[an optimally tuned hybrid] Pr3Ga3Ge2O10S3 (space group P-62c), on the r2SCAN structure (remark: 4f levels left out): calculated band gap = 5.60 eV
[PBE0] RhGa₃ (space group P4₂/mnm): unit-cell edge length a = 6.481 Å, lattice parameter c = 6.558 Å [experiment: a = 6.481, c = 6.527 Å (powder XRD)]
[vdW-DF-cx] RbCaF₃ (rubidium calcium fluoride) (space group Pm3̄m): compression modulus = 50 GPa [experiment: bulk modulus = 50 GPa (295 K, high-pressure neutron powder diffraction)]
[r²SCAN] CaZnOS (calcium zinc oxysulfide) (space group P6₃mc): lattice parameter c = 11.330 Å [experiment: a = 3.757, c = 11.404 Å]
[rVV10] orthorhombic Ag₈GeS₆ (remark: it relaxed far from the starting structure): unit-cell edge length a = 15.416 Å, b = 7.561 Å, lattice parameter c = 10.732 Å [experiment: a = 15.147, b = 7.469, c = 10.584 Å (powder X-ray diffraction, on the paper's own axes)]
[revPBE] spinel ZnCr2S4 (space group Fd-3m): spin moment per Cr atom = 2.67 μ_B
[r²SCAN0] SbF3 (space group Ama2): calculated smallest valence-to-conduction band separation at the same k-point = 7.42 eV
[r²SCAN+rVV10] MgFe₂O₄ (magnesium ferrite) (space group Imma) (remark: with HSE06's ε∞): maximum phonon frequency at Γ with the non-analytical term correction = 750 cm-1